Computed values

Crystal & Space group & Case & Functional & Result & measured \\
\hline
triclinic WMoO₆ (tungsten molybdenum oxide) & #1 & - & r²SCAN+rVV10 & net magnetic moment 0.00 μB/atom & - \\
orthorhombic Cu2 S3 Si1 & #44 & - & HSE06 & formation energy -0.57 eV/atom & - \\
cubic V₁₄RuAs (vanadium ruthenium arsenide) & #221 & - & PBEsol, at 300 K with vibrations & volume at 300 K with vibrations by PBEsol 13.06 Å³ per atom & - \\
orthorhombic bismuth sulfoiodide & #62 & - & rev-vdW-DF2 & volume 34.0 Å³/atom & volume = 29.62 Å³/atom (diffraction) \\
hexagonal Sr₂Zn₂I (strontium zinc iodide) & #194 & - & PBEsol & phonon-limited resistivity at 300 K along the best direction 21.42 μΩ cm; ratio of the highest to the lowest resistivity by direction 133.56; phonon-limited resistivity at 77 K by Ziman's formula 6.29 μΩ cm; rise of the phonon-limited resistivity with temperature at 300 K 0.35 % per K; Drude lifetime of the electrons at 300 K 13.9 fs; plasma energy in PBEsol 3.32 eV & - \\
MoTe & P63/m & - & r²SCAN+rVV10 & highest plasma frequency of any direction 0.82 eV; difference between the highest and the lowest plasma frequency 0.03 eV & - \\
cubic Ta₃N₄ (tantalum nitride) & #221 & wavelength: 633, thickness: 20 & PBE, from the optical spectrum & plasma energy of the free electrons 7.54 eV & - \\
monoclinic strontium tellurite & #11 & - & r2SCAN & electronic permittivity 3.94; lowest optical vibration at Γ -16 cm⁻¹; highest vibration at Γ, with the longitudinal shift 768 cm⁻¹ & - \\
monoclinic PtGaSe (platinum gallium selenide) & #14 & - & r2SCAN & net magnetic moment 0.00 μB/atom & - \\
BeAuAlO3 & R3m & - & r2SCAN & volume 9.7 Å³/atom & - \\
hexagonal Zr-Pd-Bi compound Zr₅PdBi₃ & #193 & - & PBEsol & mean linear thermal expansion at 300 K in the full quasi-harmonic approximation by PBEsol 11.5 10⁻⁶/K; share of the other modes' expansion at 300 K that stiffening modes cancel, by PBEsol 0.0 % & - \\
trigonal La1 O2 Se1 Y1 & #156 & - & r2SCAN & static dielectric constant 15.0 & - \\
LiWO3F & C2/m & - & HSE06 & calculated least direct gap 5.53 eV & - \\
Li2TlInO4 & I-4m2 & - & r2SCAN & net magnetic moment 0.00 μB/atom & - \\
tetragonal lithium lutetium fluoride & - & - & r2SCAN & calculated least direct gap 8.07 eV & band gap = 11.0 eV (scheelite) \\
Ba3TiNb2O10 & Cmcm & - & r2SCAN & formation energy -3.24 eV/atom & - \\